{"compound": "monoclinic K2WO4", "space_group": "No. 12", "method": "r2SCAN+rVV10", "volume [Å³ per atom]": 17.8, "experiment": "volume 18.36 Å³/atom (diffraction)"}